Computed values

crystal; symmetry; case; theory; remark; result; measured
tetragonal TiBaO3; P4mm; -; r2SCAN; -; ΔEf -3.45 eV/atom; formation enthalpy -1659.8 kJ/mol (298 K)
PtNi2Co2Fe; Amm2; Amm2 chemical order, 50% hetero-pairs; EAM (force field); -; volume 11.4 Å³/atom; -
CrGd2O6; I-42m; fixed Gd2MoO6 cell; PBEsol; -; "average nearest-neighbour interatomic distance 1.953 Å; mean Cr-site bond distance (CN = 4) 1.653 Å"; -
Cu5Ta; C2/m; -; MACE-MPA-0 (machine-learned potential); -; ΔEf 0.10 eV/atom; -
Ge; P4_32_12; biaxial ε∥ = -1.5%, (100) plane; PBEsol; -; "strong optical absorption onset E_onset at 10 μm⁻¹ 0.966 eV; optical reflectivity at a wavelength of 589 nm 65.49 %; RI at 589 nm 5.995; 589 nm extinction coefficient 4.533; RI at 193 nm 0.754; 193 nm extinction coefficient 2.535"; unstrained Ge (diamond, Fd-3m): refractive index 4 (300 K)
CuPt-ordered Ga2PAs; -; P = 1.5 GPa; HSE06@PBE; -; calculated min. direct gap 1.899 eV; GaP0.5As0.5 (alloy, F-43m): smallest direct gap 2.04 eV (polycrystal, 1e+17 carriers per cm³, 300 K, electroreflectance)
Al6Ni4RuIr; I4mm; -; PET-OMat-S (machine-learned potential); -; lowest ω_opt(Γ) (< 0 if imaginary) 112.0 cm^-1; -
PtMo2VTe8; P2/m; -; r2SCAN+rVV10; -; ΔEf -0.22 eV/atom; -
Cu3CrLa2P4; P-4m2; -; WC; -; net magnetization 0.40 μB/atom; -
Cr9W4; R-3m; biaxial ε∥ = -2.4%, (0001) plane; PBEsol; -; volume 12.3 Å³/atom; -
PdMn2Hf3; P4/mmm; biaxial ε∥ = +2%, (110) plane; WC; -; DOS near EF (about ±0.2 eV) 0.602 states/eV per atom; -
C12H6Se6; C2/c; P = 2 GPa; BEEF-vdW; -; calculated band gap Eg 0.77 eV; -
Mn2PbCl6; P-31m; uniaxial strain ε = -1% along [0001]; HSE06; -; maximum spin magnetic moment on a single atom 4.556 Bohr magnetons; -
Mg2AgAlS4; Aem2; -; PBEsol; -; conduction-band effective mass 0.23 m_e; -
GaAgP2Se6; P-31c; biaxial ε∥ = -0.5%, (0001) plane; r2SCAN+D3(BJ); -; volume 23.2 Å³/atom; unstrained GaAgP2Se6 (P-31c): volume 23.44 Å³/atom (diffraction)
WYAs3; P2_1/m; biaxial ε∥ = -1.5%, (001) plane; WC; -; "energy relative to the unstrained structure 2.358 meV/atom; avg. in-plane stress (+ = tension) -0.755 GPa"; -
Sn2InFe3; P6/mmm; -; mTASK; -; calculated band gap Eg 0.00 eV; -
TiCr2CdO6; R3; -; mTASK; -; net magnetization 0.60 μB/atom; -
PbPdCl6; R-3m; -; HSEsol; -; calculated band gap Eg 1.52 eV; -
Sc5P4S; I4/mmm; P = 6 GPa; HISS; -; volume 17.5 Å³/atom; -
VCoTi2Si2; R3m; -; SevenNet-0 (machine-learned potential); -; lowest ω_opt(Γ) (< 0 if imaginary) 105.8 cm^-1; -
Ga2Ti; Cmmm; -; SevenNet-0 (machine-learned potential); without LO-TO splitting; highest-frequency Γ mode without LO–TO splitting 229 cm^-1; -
PtVS3Se; Pm; fixed SnPtS3Se cell; rev-vdW-DF2; -; "RI at 193 nm 1.380; 193 nm extinction coefficient 1.163"; -
CaBaNH; P6_3mc; uniaxial strain ε = +2.4% along [0001]; PBEsol; -; "energy relative to the unstrained structure 2.177 meV/atom; uniaxial stress (tension positive) 1.649 GPa"; -
ilmenite CdSnO3; R-3; +2.4% uniaxial strain along [1-100]; r2SCAN+D3(BJ)-ATM; -; calculated min. direct gap 1.832 eV; unstrained CdSnO3 (ilmenite, R-3): band gap 3.07 eV
AlBN2; P3m1; -; PBE0; -; calculated min. direct gap 7.350 eV; -
NbWCo4; F-43m; -; revTPSS; -; net magnetization 0.87 μB/atom; -
PtP; R-3m; -4.5% biaxial strain in the (0001) plane, other dimensions held; SCAN; -; "DOS near EF (about ±0.2 eV) 0.523 states/eV per atom; ⟨vF⟩ 5.617 10⁵ m/s"; -
Ag2Te2S; C2/m; -; HSE06; doubtful: it includes the strain energy of another functional's geometry; ΔEf -0.01 eV/atom; -
SnTaZrTe6; Cm; -; r2SCAN; doubtful: it includes the strain energy of another functional's geometry; ΔEf -0.52 eV/atom; -
Co2CrGe; P4/mmm; biaxial ε∥ = +0.8%, (110) plane; PET-OMat-S (machine-learned potential); -; "energy relative to the unstrained structure 0.892 meV/atom; avg. in-plane stress (+ = tension) 1.577 GPa"; -
C22F14; C2/m; -; r2SCAN+D3(BJ); -; volume 12.1 Å³/atom; volume 12.50 Å³/atom (diffraction)